crystal	space group	case	functional	remark	top zone-centre optical mode [1/cm]	measured
Ti2Au3In3	Amm2	-	SevenNet-l3i5 (machine-learned potential)	without LO-TO splitting	192	-
ordered SnS0.25Se0.75	P4/mmm	with the lattice vectors of Pb4SSe3	PET-OMAD-S (machine-learned potential)	without LO-TO splitting	148	-
In2GaAl3N6	P3m1	-	LDA	without LO-TO splitting	742	-
In3PAsSb	Cm	-	PET-MAD-S 1.6+D3(BJ) (machine-learned potential)	without LO-TO splitting	310	-
InGaTe2	I4/mcm	+3.6% biaxial strain in the (001) plane	PBEsol	without LO-TO splitting	219	-
BiSbTe3	-	two-dimensional crystal	MACE-MPA-0 (machine-learned potential)	without LO-TO splitting	174	-
In3Ga2SbN6	P3m1	-	PET-OMAD-S (machine-learned potential)	without LO-TO splitting	645	-
TaSe2	-	two-dimensional crystal, with the lattice vectors of TaS2	PET-OMAD-S (machine-learned potential)	without LO-TO splitting	284	-
ZrSi2CGe2	P3m1	-	PET-OMAD-S (machine-learned potential)	without LO-TO splitting	724	-
ZnSiN2	R-3m	-	PBE	without LO-TO splitting	704	-
RuCuAl4	P4/mmm	-	MACE-MPA-0 (machine-learned potential)	without LO-TO splitting	368	-
monoclinic HfO2	P21/c	-	PET-MAD-S 1.6 (machine-learned potential)	without LO-TO splitting	770	highest zone-centre phonon = 773 cm⁻¹ (Raman scattering)
ordered Hg0.5Zn0.5Se0.5Te0.5	P3m1	-	LDA	without LO-TO splitting	199	-
In2Al2As3Bi	Pm	-	PET-MAD-S 1.6 (machine-learned potential)	without LO-TO splitting	349	-
AlB3As4	Pmm2	under 1.5 GPa pressure	GFN1-xTB (tight binding)	without LO-TO splitting	946	-
ZrCo3B2	P6/mmm	+2% uniaxial strain along [11-20]	PBEsol	without LO-TO splitting	678	-
ordered Sn0.5Si0.5C	R3m	with the lattice vectors of PbSiC2	PBEsol	without LO-TO splitting	730	-
InGa4AlP6	R3	+1% biaxial strain in the (0001) plane	PBEsol	without LO-TO splitting	425	-
Ti2CN	P4/mmm	-1.6% [100] uniaxial strain	GFN1-xTB (tight binding)	without LO-TO splitting	500	-
PbCd6S7	R3m	-	PET-OMat-S (machine-learned potential)	without LO-TO splitting	286	-
GeSi5	P3m1	at 2 GPa	PET-OMAD-S (machine-learned potential)	without LO-TO splitting	507	-
ordered InTe0.5Se0.5	-	two-dimensional crystal	PBEsol+D3(BJ)	without LO-TO splitting	222	-
hcp Ni	-	-1.6% biaxial strain parallel to (11-20)	ADP (force field)	without LO-TO splitting	337	-
antifluorite K2Te	-	-	PBE	without LO-TO splitting	106	-